Compound; Symmetry; Case; Theory; Remark; Result; measured
Bi6TeO12; R-3; -; mBEEF; -; "calculated widest gap near the Fermi level 2.935 eV; calculated gap between filled and empty levels 2.935 eV"; -
2H-WS2; P63/mmc; La_W, 1 in 8; DFT (PBEsol); -; "calculated widest gap near the Fermi level 0.220 eV; calculated gap between filled and empty levels 0.000 eV"; undoped WS2 (P63/mmc): band gap = 1.35 eV (indirect, bulk)
Tl6SI4; P4/mnc; neutral Tl vacancy (site 1 of 2), 44-atom cell; r2SCAN meta-GGA; doubtful: the moment doesn't fit the electron count, so bands are partly filled on this k-mesh; "calculated widest gap near the Fermi level 2.058 eV; calculated gap between filled and empty levels 0.000 eV"; undoped Tl6SI4 (P4/mnc): band gap = 2.04 eV
Zn2GaNO2; Cmc21; -; evGW0@r2SCAN; -; "calculated widest gap near the Fermi level 2.306 eV; calculated gap between filled and empty levels 2.306 eV"; -
zinc-blende ZnTe; -; Hf_Zn, 6.25% Hf; HSE06 hybrid DFT; -; "calculated widest gap near the Fermi level 1.643 eV; calculated gap between filled and empty levels 0.401 eV; net spin moment of the cell 2 μB; largest spin moment on one atom 1.045 μB"; undoped ZnTe (cubic, F-43m): band gap = 2.26 eV (300 K)
YTl2InBr6; R3; Cd_In, 1 in 4; DD-r2SCANH; doubtful; calculated widest gap near the Fermi level 1.863 eV; -
CaSb2F12; -; nanosheet; HISS; -; "calculated widest gap near the Fermi level 8.755 eV; calculated gap between filled and empty levels 8.755 eV"; -
Ga3AlB4N8; Cm; neutral N vacancy (site 5 of 6), 32-atom cell; Hartree-Fock; doubtful; calculated widest gap near the Fermi level 7.064 eV; -
Hf2Sn2S5Se3; P3m1; Al_Sn (next to 3 S and 3 Se), 1 in 6; r2SCAN meta-GGA; -; "calculated widest gap near the Fermi level 0.684 eV; calculated gap between filled and empty levels 0.000 eV"; -
LiLa2FeO6; R-3; Hf_La, 1 in 8; DFT (PBEsol); not the ground state; "calculated widest gap near the Fermi level 0.833 eV; calculated gap between filled and empty levels 0.000 eV"; -
Cd6STe5; P3m1; Ag_Cd (site 4 of 6), 1 in 18; HSE06 hybrid DFT; doubtful; "calculated widest gap near the Fermi level 0.944 eV; net spin moment of the cell 0.000 μB; largest spin moment on one atom 0.000 μB"; -
Mg2Cd3S4Te; I-4m2; -; DFT-LDA; -; "calculated widest gap near the Fermi level 0.684 eV; calculated gap between filled and empty levels 0.684 eV"; -
cubic antiperovskite Ca3GeO; Pm-3m; Pb_Ca, 1 in 21; HSE06 hybrid DFT; -; "calculated widest gap near the Fermi level 0.768 eV; calculated gap between filled and empty levels 0.768 eV"; Ca3GeO (Imma): optical gap = 0.8 eV (from a Tauc plot for a direct gap, at room temperature, by diffuse reflectance, on a pressed powder)
NaBiTi2O6; P4mm; Si_Bi, 1 in 4; HSE06 hybrid DFT; -; "calculated widest gap near the Fermi level 3.683 eV; calculated gap between filled and empty levels 0.000 eV; net spin moment of the cell 1 μB; largest spin moment on one atom 0.131 μB"; undoped Bi0.5Na0.5TiO3 (rhombohedral perovskite, R3c): band gap = 3.3 eV
Ti5Pt5Ge3Si2; Imm2; V_Pt⁰ (site 2 of 3), 30-atom cell; HSE06 hybrid DFT; -; "calculated widest gap near the Fermi level 0.855 eV; calculated gap between filled and empty levels 0.855 eV"; -
Mg3ZnO4; P-43m; -; RS-DDH; -; "calculated widest gap near the Fermi level 5.537 eV; calculated gap between filled and empty levels 5.537 eV"; -
In2Ga5P7; Cm; Cd_In (site 2 of 2), 1 in 4; r2SCAN meta-GGA; -; "calculated widest gap near the Fermi level 1.632 eV; calculated gap between filled and empty levels 0.000 eV"; -
In5AlP4As2; P-4m2; -; WC; -; "calculated widest gap near the Fermi level 0.512 eV; calculated gap between filled and empty levels 0.512 eV"; -
Mg3CdZn4S8; P3m1; Bi_Mg (site 1 of 3), 1 in 9; optB86b-vdW; -; "calculated widest gap near the Fermi level 1.095 eV; calculated gap between filled and empty levels 0.000 eV"; -
WMo3S6Te2; Pm; Nb_Mo (site 1 of 3), 1 in 6; rVV10; -; "calculated widest gap near the Fermi level 0.569 eV; calculated gap between filled and empty levels 0.000 eV"; -
ilmenite-type ZnGeO3; -; -; HSE06 hybrid DFT; -; "calculated widest gap near the Fermi level 4.445 eV; calculated gap between filled and empty levels 4.445 eV"; -
SrHfO3; Cmcm; Mg substituting for Sr (4-fold site), 12.5% Mg; r2SCAN meta-GGA; -; "calculated widest gap near the Fermi level 4.681 eV; calculated gap between filled and empty levels 4.681 eV"; undoped SrHfO3 (cubic perovskite, Pm-3m): band gap = 6.1 eV
CrFCl2; Immm; Se substituting for Cl, 1 in 16; HSE06 hybrid DFT; -; "calculated widest gap near the Fermi level 2.394 eV; calculated gap between filled and empty levels 2.394 eV; net spin moment of the cell 1 μB; largest spin moment on one atom 2.595 μB"; -
HgZnSe2; P1; Zn_Hg⁰ (site 1 of 2), 32-atom cell; HSE06 hybrid DFT; -; "calculated widest gap near the Fermi level 0.991 eV; calculated gap between filled and empty levels 0.991 eV"; -